When Cd5GaMn2 (Pbam, orthorhombic) (keeping the Mn2Zn5Ga lattice) is calculated with r2SCAN meta-GGA, the magnetic moment per atom is 0.73 μB per atom.
When hexagonal FeGe (P6/mmm, hexagonal) (uniaxial [11-20] strain of +2.4%, laterally clamped) is calculated with r2SCAN meta-GGA, the magnetic moment per atom is 1.13 μB per atom. Measurements on unstrained FeGe (cubic B20, P213) find a saturation moment per atom of 0.5 μB.
We ran HSE06 hybrid DFT on BrCl5Cs2Mn (I4mm, tetragonal) (120° spin spiral) and found that its magnetic moment per atom is 0.00 μB per atom.
We ran GGA-PBEsol on CGa2GeMn4 (P-3m1, trigonal) and found that its magnetic moment per atom is 1.07 μB per atom.
We ran r2SCAN meta-GGA on Cs2F6KTi (Fm-3m, cubic) and found that its magnetic moment per atom is 0.10 μB per atom.
When Br2Cl2CrK2 (I4/mmm, tetragonal) is calculated with SCAN, the magnetic moment per atom is 0.57 μB per atom.
When Li2MnSiSe4 (I-4) is calculated with PBEsol+U, the magnetic moment per atom is 0.00 μB per atom.
When FeRh2S4 (P-1, triclinic) (+2% axial strain in the [001] direction) is calculated with HISS, the magnetic moment per atom is 0.00 μB per atom.
We ran GGA-PBEsol on CuNi2 (P-3m1, trigonal) (-0.75% isotropic strain within the (0001) plane) and found that its magnetic moment per atom is 0.29 μB per atom.
We ran r2SCAN meta-GGA on CoPt5 (P4/mmm, tetragonal) and found that its magnetic moment per atom is 0.68 μB per atom.
When SSe3V2 (Pmn2_1, orthorhombic) (+3% isotropic strain within the (001) plane) is calculated with TASK, the magnetic moment per atom is 0.37 μB per atom.
When MnO3Ti (R3c, rhombohedral) is calculated with r2SCAN meta-GGA, the magnetic moment per atom is 0.00 μB per atom.
We ran r2SCAN meta-GGA on Co2Fe5Ni (F222, orthorhombic) and found that its magnetic moment per atom is 2.24 μB per atom.
We ran mBEEF on MnIrO4 (P2/m) (-2% biaxial strain in the (100) plane) (remark: doubtful) and found that its magnetic moment per atom is 0.35 μB per atom.
We ran r2SCAN meta-GGA on Cr2Fe5Pd3 (P2/m, monoclinic) (remark: doubtful) and found that its magnetic moment per atom is 0.85 μB per atom.
When BrCs2F6Fe (I4/mmm, tetragonal) (+2.4% axial strain in the [110] direction) is calculated with GGA-PBEsol, the magnetic moment per atom is 0.50 μB per atom.
We ran r2SCAN meta-GGA on AlCoFeGaNb2Ni2 (Pmm2, orthorhombic) and found that its magnetic moment per atom is 0.50 μB per atom.
When ZrTiCo2 (Fm-3m) (-2.4% biaxial strain in the (111) plane) is calculated with WC, the magnetic moment per atom is 0.36 μB per atom.
We ran r2SCAN meta-GGA on Mg3HfTi2Ag6 (Cmmm) (+1% uniaxial strain along [100]) and found that its magnetic moment per atom is 0.26 μB per atom.
When Al3PtTi2 (P6_3/mmc, hexagonal) (+1% isotropic strain within the (0001) plane) is calculated with PBEsol+SOC (remark: doubtful), the magnetic moment per atom is 0.08 μB per atom.
When CoCrPPt4 (P4/mmm, tetragonal) is calculated with r2SCAN+rVV10, the magnetic moment per atom is 0.75 μB per atom.
We ran HSE06 hybrid DFT on CoGeO3 (Cmcm, orthorhombic) (remark: not the ground state) and found that its magnetic moment per atom is 0.60 μB per atom.
We ran BLYP on CoHf5Mn4 (P4/mmm, tetragonal) and found that its magnetic moment per atom is 0.14 μB per atom.
We ran r2SCAN+rVV10 on Fe3RhTa4 (P4/mmm, tetragonal) and found that its magnetic moment per atom is 0.51 μB per atom.
We ran rev-vdW-DF2 on UFe4Si4 (I4/m) (remark: not the ground state) and found that its magnetic moment per atom is 0.22 μB per atom.
When Co2Ru3 (I4/mmm, tetragonal) is calculated with DFT-LDA, the magnetic moment per atom is 0.37 μB per atom.
We ran TM on Al5NiTaTi (P4/mmm, tetragonal) and found that its magnetic moment per atom is 0.13 μB per atom.
When AlCFe2Pt (P4/mmm, tetragonal) (keeping the Fe2NiAlC lattice) is calculated with DFT-LDA, the magnetic moment per atom is 0.00 μB per atom.
When Co16FeRu (C2/m, monoclinic) is calculated with r2SCAN meta-GGA, the magnetic moment per atom is 1.88 μB per atom.
We ran LMBJ on MgMnSe2 (P-4m2) (at 3 GPa) and found that its magnetic moment per atom is 1.25 μB per atom.
We ran GGA-PBEsol on Mn2Fe5Pd3 (P2/m) (remark: doubtful) and found that its magnetic moment per atom is 0.92 μB per atom.
We ran WC on FePt3Mg2 (P4/mmm) and found that its magnetic moment per atom is 0.61 μB per atom.